crystal; space group; case; theory; remark; result; lab value
ThHf2O6; Pnma; (201) surface, against: GaN; band alignment (HSE06, as a correction to r²SCAN); about 0.7 eV less on a face of like energy; barrier for electrons from GaN by HSE06 2.57 eV; -
AcGeNi; I4_1md, tetragonal; -; DFT-r2SCAN; -; bulk modulus 85 GPa; -
Y3C4I2; P2/c; -; rev-vdW-DF2; -; calculated band gap 0.00 eV; -
Cu3LiPt5; P-31m, trigonal; (0001) face; DFT-r2SCAN; -; surface energy 1.52 J/m²; -
La3Pt3Bi4; I-43d; -; r²SCAN+rVV10; -; "density 11.60 g/cm³; energy above competing phases 9 meV/atom; cohesive energy 5.15 eV/atom; states at Fermi level 0.76 per eV per atom"; -
Ga4RhN5; P-4m2; (001) surface; DFT-r2SCAN; -; work function 5.36 eV; -
O6P2Ru; C2/c, monoclinic; -; DFT-HSE06; -; calculated band gap 3.60 eV; -
BiCs3O; Cm, monoclinic; -; r²SCAN+rVV10; -; volume 39.8 Å³ per atom; -
Hf2Ho3O16Pa3; Im-3m, cubic; -; DFT-HSE06; 4f levels left out; calculated least direct gap 4.68 eV; -
Ti2GaSnC; R3m; compare: mixture; RPBE; -; "volume in RPBE 16.58 Å³ per atom; formation energy in RPBE -0.537 eV per atom"; -
ZrCl4 (zirconium tetrachloride); P2_12_12, orthorhombic; -; r²SCAN+rVV10; -; volume 26.7 Å³ per atom; ZrCl4 (P2/c): volume = 27.82 Å³/atom (diffraction)
BiFe2O5; Pbam, orthorhombic; -; r²SCAN+U; -; volume 12.0 Å³ per atom; -
La4LuN4O; C2/m, monoclinic; -; r²SCAN+rVV10; -; bulk modulus 138 GPa; -
Al2NiPt6; Fmmm, orthorhombic; -; DFT-r2SCAN; -; net moment 0.00 μB per atom; -
HfLiRbS3; Cmcm, orthorhombic; -; DFT-r2SCAN; -; "density 4.45 g/cm³; energy above competing phases 6 meV/atom; cohesive energy 4.66 eV/atom"; -
K2MgS4Si; C2, monoclinic; -; r²SCAN+rVV10; -; volume 26.2 Å³ per atom; -